DFT results

compound  space group  method  V/N [Å³/atom]  observed
HfZrC2  P4/mmm  DFT-PBE  12.8  -
ZrSiGeO6  P2, No. 3  MACE-MPA-0 (machine-learned potential)  18.7  -
Cs2PbSnCl6  P4/mmm, No. 123  PET-OMAD-S (machine-learned potential)  34.5  -
ZnCd2Te3  Cm  PET-OMat-S (machine-learned potential)  34.0  -
Ge  -  DFT-PBE  24.0  volume 22.64 Å³/atom (298 K, diffraction)
ScAl2InO6  R3, No. 146  DFT-PBEsol  10.0  -
MgZn2O3  Imm2, No. 44  SevenNet-l3i5 (machine-learned potential)  12.3  -
ordered Mg0.5Zn0.5Te  Cm, No. 8  PET-OMat-S+D3(BJ) (machine-learned potential)  30.6  -
Ti2GeSi3  C2  PET-OMat-S (machine-learned potential)  14.6  -
Zn3SSe2  P3m1, No. 156  DFT-PBE  22.3  -
HfTi3O8  I-42m  PET-OMat-S+D3(BJ) (machine-learned potential)  10.2  -
TiNbMo2  Imm2, No. 44  DFT (LDA)  15.7  -
CoRhAgCu  P1  MACE-MPA-0 (machine-learned potential)  14.0  -
α-GeS  -  rev-vdW-DF2  20.9  volume 20.48 Å³/atom (diffraction)
ordered SnZr0.5Ti0.5O3  R3m, No. 160  DFT-PBEsol  13.4  -
ordered Sn0.125Si0.875  P-43m, No. 215  PET-OMAD-S (machine-learned potential)  21.6  -
ordered Sn0.25Si0.75  R3m, No. 160  RPBE  24.4  -
ZnSe  -  DFT (LDA)  21.8  volume 22.76 Å³/atom (diffraction)
FeCo2Si6  P-3m1, No. 164  PET-OMat-S (machine-learned potential)  12.9  -
Al3As2PO12  C2, No. 5  MACE-MPA-0+D3(BJ) (machine-learned potential)  13.6  -
ordered Sb2Se1.5Te1.5  Cm, No. 8  r2SCAN+D3(BJ)  30.0  -
InGaAl2O6  Cm  PW91  11.2  -
t-HfO2  -  SevenNet-l3i5+D3(BJ) (machine-learned potential)  11.0  HfO2 (P21/c): volume 11.53 Å³/atom (diffraction)
Zn4SeO3  Amm2, No. 38  SevenNet-l3i5 (machine-learned potential)  15.4  -
CaCl2  Fm-3m, No. 225  DFT-PBEsol  24.2  CaCl2 (Pnnm): volume 28.09 Å³/atom (diffraction)
Na4ZrCO6  C2  DFT-PBE  14.8  -
ZrRe2  P6_3/mmc, No. 194  PET-MAD-S 1.6 (machine-learned potential)  17.5  -
HfTaC2  R-3m  DFT-PBE  11.8  -
Cs4H4SeS3O16  P1, No. 1  DFT-PBE  18.4  -
AgCu3O2  R-3m, No. 166  MACE-MPA-0 (machine-learned potential)  14.5  -
ordered Ta0.5Nb0.5Te4  P422, No. 89  CHGNet 0.3.0 (machine-learned potential)  31.3  -
Fe3NiB4  Imm2, No. 44  DFT-PBEsol  7.8  -